Q: What does hybrid DFT (HSE06) give for Li3Sm3Te2O12 (Ia-3d)?
A: The volume is 12 Å3/atom.

Task: estimate the r²SCAN+rVV10 result for Cs2SnGeTe4 (No. 5).
Answer: volume 39 Å3/atom

Q: What does r²SCAN+rVV10 give for erbium chloride (No. 87)?
A: The volume is 32 Å3/atom.

Q: What does r²SCAN+rVV10 give for MoO3 (P4mm)?
A: The volume is 14 Å3/atom.
In the lab, MoO3 (Pnma) shows a volume of 12.68 Å³/atom (293 K, diffraction).

Q: What does DFT (r2SCAN) give for ScHfN2 (No. 141)?
A: The volume is 11 Å3/atom.

Q: What does DFT (r2SCAN) give for Bi3Rh3O11 (No. 164)?
A: The volume is 12 Å3/atom.

Q: What does DFT (r2SCAN) give for TcRuSi (Pnma)?
A: The volume is 13 Å3/atom.

Q: What does DFT (r2SCAN) give for Ca7ScAs2 (No. 166)?
A: The volume is 37 Å3/atom.

Task: estimate the r²SCAN+rVV10 result for Cs2TlSb7 (P-1).
Answer: volume 46 Å3/atom

Task: estimate the DFT (r2SCAN) result for RhSi2 (No. 225).
Answer: volume 15 Å3/atom

Q: What does r²SCAN+U give for CuPd4O5 (Ama2)?
A: The volume is 12 Å3/atom.

Task: estimate the DFT (r2SCAN) result for Heusler ScNi2Sn (No. 225).
Answer: volume 15 Å3/atom
Measurements on it find a volume of 15.10 Å³/atom (diffraction).

Q: What does HSEsol give for stannite Ag2ZnSiSe4?
A: The volume is 24 Å3/atom.

Q: What does DFT (PBEsol) give for Cu2MgGeO4 (No. 10)?
A: The volume is 11 Å3/atom.

Task: estimate the DFT (r2SCAN) result for Sc2InC MAX phase.
Answer: volume 19 Å3/atom

Task: estimate the DFT (r2SCAN) result for indium monoxide (No. 61).
Answer: volume 20 Å3/atom